Computed values

- K3Cu3P2 (R-3m, no. 166): r²SCAN unit cell dimension a 5.673 Å, unit-cell parameter c 19.93 Å [observed: a = 5.72, c = 19.93 Å (diffraction)]
- HgZn3S2Se2 (Pmm2, no. 25): TASK calculated band gap E_g 1.85 eV
- SrLaIr2Ga2 (P-3m1, no. 164): HSE06 electronic density of states near the Fermi level (within about 0.2 eV) 0.542 states/eV per atom
- Fe3Ge (Fm-3m), (110) surface, 4.0 Å film: PBEsol net spin moment 1.74 Bohr magnetons per atom
- Cd2Zn4S5Se (Cm), neutral Zn-on-Cd antisite (next to 4 S), 36-atom cell: HSE06 average outward relaxation of the first-neighbor shell around the defect -0.148 Å, maximum change in position of a host atom 0.155 Å
- ScAlN2 (Pm), Si substituting for N (site 3 of 6), 1 in 12: AM05 (remark: doubtful: it includes the strain energy of another functional's geometry) substitution energy 8.01 eV
- YHf2Zr3N6 (C2/m, no. 12): r²SCAN shortest interatomic distance 2.251 Å
- CuPdBiSe3 (P212121, no. 19), (010)-oriented surface, d_slab = 4.0 Å: PBEsol E_surf 0.56 J m⁻²